Calculated properties

tetragonal Rb<sub>5</sub>NaO<sub>2</sub>Te in P4/mmm, tetragonal was studied in DFT (r2SCAN), where its mean electron mass equals 0.43 m_e.

LiNbOsSi in F-43m was studied in HSE03, where its calculated smallest direct gap equals 2.058 eV and its hole mass (harmonic mean over directions) equals 0.447 m_e.

Within hybrid DFT (HSE06), orthorhombic InAl<sub>4</sub>Sb<sub>5</sub> in Imm2, orthorhombic (remark: doubtful: it includes the strain energy of another functional's geometry) is found to have an energy of formation of -0.3 eV/atom.

monoclinic NaCdI<sub>3</sub> in C2/m, monoclinic was studied in r2SCAN+D3(BJ), where its volume equals 36 Å³/atom.

Heusler Rh2CuSn in Fm-3m was studied in DFT-PBEsol, where its density of states within about 0.2 eV of the Fermi level equals 0.399 states/eV per atom, its mean Fermi velocity equals 5.160 10⁵ m/s, its shear modulus (Hill average) equals 72.31 GPa, its Young's modulus (Hill average) equals 194.1 GPa, its elastic constant C11 equals 254.4 GPa and its elastic constant C12 equals 180.0 GPa.

orthorhombic Nb<sub>4</sub>Mo<sub>3</sub>Pt in Pmmm, orthorhombic was studied in OFR2, where its volume equals 16 Å³/atom.

tetragonal SrNb<sub>2</sub>Cu<sub>2</sub> in I4/mmm, tetragonal was studied in DFT-PBEsol, where its volume equals 19 Å³/atom.

tetragonal Ca<sub>4</sub>PbO<sub>5</sub> in I4/m, tetragonal was studied in hybrid DFT (HSE06), where its volume equals 15 Å³/atom.

trigonal V<sub>2</sub>Ta in P-3m1, trigonal was studied in DFT (LDA), where its volume equals 14 Å³/atom. As measured, V2Ta (Fd-3m) has a volume of 15.29 Å³/atom (diffraction).

cubic Sr<sub>2</sub>AuP in Fm-3m, cubic was studied in DFT-PBEsol, where its volume equals 26 Å³/atom.

Within PET-OMAD-S (machine-learned potential), orthorhombic Zr<sub>2</sub>Ta<sub>2</sub>SiGe in Imma, orthorhombic ((001) in-plane biaxial strain of -1%) is found to have a volume of 18 Å³/atom.

orthorhombic ScInGaAl in Pmmm, orthorhombic was studied in PET-MAD-S 1.6 (machine-learned potential) (remark: without LO-TO splitting), where its top optical phonon equals 284 cm-1.

Within DFT (r2SCAN), monoclinic Mg<sub>2</sub>Zn<sub>2</sub>S<sub>3</sub>O in Cm, monoclinic is found to have a mean electronic relative permittivity of 4.541 and a long-wavelength refractive index (mean over directions) of 2.131.

Within HSE12, zinc-blende ZnO (+3.38% shear, axes [001] and [110]) is found to have a calculated band gap of 2.8 eV. Experimentally, unstrained ZnO (zinc blende, F-43m) has a band gap of 3.27 eV.

Within LAK, HfNbMo3 in R3m is found to have a density of states within about 0.2 eV of the Fermi level of 0.653 states/eV per atom.

Within DFT-PBEsol, LaNi3ZnAl in P2/m is found to have a bulk modulus of 122 GPa.

Within DFT-PBEsol, Zr3AuAl3Si2 in P-62m is found to have a volume of 17 Å³/atom.

Within DFT (r2SCAN), orthorhombic InAl<sub>3</sub>Sb<sub>4</sub> in Pmm2, orthorhombic (-0.8% strain applied along the [100] axis) is found to have a static permittivity of 13.

Within DFT-PBEsol, rhombohedral Ga<sub>3</sub>AlAs<sub>3</sub>Sb in R3m, rhombohedral is found to have a volume of 24 Å³/atom.

Co3Si in P63/mmc was studied in HISS, where its calculated band gap equals 0.0 eV. Measurements on Co3Si (phase not stated) find a band gap of 0 eV (metallic, no gap).

SrZn in R-3m was studied in DFT (r2SCAN), where its density of states within about 0.2 eV of the Fermi level equals 0.847 states/eV per atom, its mean Fermi velocity equals 4.101 10⁵ m/s, its Drude plasma energy (mean over directions) equals 4.083 eV, its Drude plasma energy (in the basal plane) equals 4.180 eV, its Drude plasma energy (along c) equals 3.883 eV and its resistivity times mean free path, ρλ (mean over directions) equals 16.09 10⁻¹⁶ Ω m².

Within DFT-PBEsol, tetragonal Ga<sub>4</sub>GeBi<sub>2</sub>Se in I-42m, tetragonal is found to have a density of states within about 0.2 eV of the Fermi level of 0.061 states/eV per atom.

TlSe-type InGaSe2 in I4/mcm was studied in hybrid DFT (HSE06), where its density of states within about 0.4 eV of the Fermi level equals 0.109 states/eV per atom.

rhombohedral K<sub>2</sub>PbS<sub>2</sub>O<sub>8</sub> in R-3m, rhombohedral was studied in DFT (LDA), where its volume equals 13 Å³/atom. Experimentally, it has a volume of 14.00 Å³/atom (diffraction).

rhombohedral Ti<sub>3</sub>Zr<sub>3</sub>Au<sub>2</sub> in R32, rhombohedral (lattice parameters set to Ti<sub>3</sub>Nb<sub>3</sub>Au<sub>2</sub> values) was studied in MS-PBEl, where its calculated band gap equals 0.0 eV.

Ga₂SSeTe in Cm, no. 8 was studied in DFT (r2SCAN), where its lowest optical phonon at the zone centre (negative if imaginary) equals 52.34 cm⁻¹, its mean lattice thermal conductivity at 300 K equals 6.471 W/(m K) and its mean lattice thermal conductivity at 300 K with a single isotope of each element equals 6.641 W/(m K).

Sc2ZnHfO6 in R3 was studied in r2SCAN+D3(BJ), where its static permittivity equals 19.

Within PET-OMAD-S (machine-learned potential), rhombohedral Sc<sub>2</sub>Se<sub>3</sub> in R-3c, rhombohedral is found to have an energy of formation of -1.7 eV/atom.

Within optB88-vdW, YHf2N3 in I4/mmm (remark: without LO-TO splitting) is found to have a top optical phonon of 509 cm-1.

orthorhombic Cd<sub>2</sub>Mg<sub>2</sub>S<sub>3</sub>Se in Amm2, orthorhombic was studied in DFT (LDA), where its hole mass (harmonic mean over directions) equals 0.397 m_e.

Within DFT-PBEsol, rhombohedral Ca<sub>2</sub>Pt<sub>3</sub>Zn in R-3m, rhombohedral is found to have an elastic constant C33 of 202.2 GPa, an elastic constant C44 of 38.65 GPa, a Drude plasma energy (mean over directions) of 3.876 eV, a Drude plasma energy (in the basal plane) of 3.447 eV, a Drude plasma energy (along c) of 4.616 eV and a resistivity times mean free path, ρλ (mean over directions) of 20.36 10⁻¹⁶ Ω m².

Within M06-HF, trigonal In<sub>2</sub>AlN<sub>3</sub> in P3m1, trigonal ((0001) in-plane biaxial strain of -1%) is found to have a calculated smallest direct gap of 7.563 eV.